Computed values

PBE+SOC gives cubic Sn₃SiC₄ (P4̄3m, cubic) (remark: doubtful: it includes the strain energy of another functional's geometry) an E_form of 0.57 eV atom⁻¹. DFT (PBE) predicts that Nb4C3Si (P63/mmc) (-3% uniaxial strain along [0001], other dimensions held) (remark: doubtful) has an average DOS within approximately ±0.4 eV of the Fermi level of 0.350 states/eV per atom. DFT (r2SCAN) predicts that SiGe (R3m) has an E_form of 0.02 eV atom⁻¹. MACE-MPA-0 (machine-learned potential) predicts that tetragonal Fe₅Co₂Ni₃ (P4/mmm, tetragonal) has a B0 of 156 GPa. Experiment gives InSb (F-43m) a volume of 34.12 Å³/atom (diffraction). BLYP predicts that wurtzite indium antimonide has a V/N of 39.5 Å³/atom. PBE+D3(BJ) predicts that monoclinic LuNbP₂I₂ (Pm, monoclinic) (+4.5% equibiaxial strain in (100)) (remark: doubtful) has an electron band mass of 1.10 mₑ. DFT (PBE) gives Ga3AlO6 (R32) (R32 order with 50% unlike pairs) a theoretical density of 5.647 g/cm^3, a mean nearest-neighbour distance of 1.934 Å, a cell length a of 5.003 Å and a unit-cell edge length c of 27.03 Å. hybrid DFT (HSE06) predicts that trigonal In₅GaN₆ (P3m1, trigonal) (uniaxial [112̄0] strain of -3%) has a calculated VBM–CBM gap of 0.76 eV. MACE-MPA-0 (machine-learned potential) predicts that cubic AuAgGa₂ (Fm3̄m, cubic) has a V/N of 18.2 Å³/atom. DFT (PBEsol) predicts that Li2CuCl3 (P-3m1) (on the lattice of Li2CuBr3) has a mean nearest-neighbour distance of 2.662 Å and a ⟨d⟩ from the Cl site to its 6 NNs of 2.684 Å. MACE-MPA-0 (machine-learned potential) predicts that tetragonal CaIrO₂S (P4/mmm, tetragonal) has a second-order elastic constant C44 of 27.95 GPa, a polycrystalline Poisson's ratio ν (Hill average) of 0.332, a longitudinal sound speed in the polycrystalline material of 5.490 km s⁻¹, a vt (polycrystal) of 2.757 km s⁻¹ and a ΘD (elastic) of 371.1 K. DFT (PBEsol) predicts that cubic CdZn₃O₄ (P4̄3m, cubic) has an E_form of -1.34 eV atom⁻¹. PBE+SOC predicts that a 2D slab of Zr₂S₃Se has an E_vac − E_VBM of 5.96 eV. DFT (PBEsol) gives a sheet of VSSe (remark: doubtful) an average DOS within approximately ±0.2 eV of the Fermi level of 0.878 states/eV per atom. DFT (PBE) predicts that Zr3BiN (Cmcm) has an average DOS within approximately ±0.2 eV of the Fermi level of 0.648 states/eV per atom. WC predicts that monoclinic Cd₃Se₄ (C2/m, monoclinic) (remark: doubtful: it includes the strain energy of another functional's geometry) has an E_form of -0.39 eV atom⁻¹.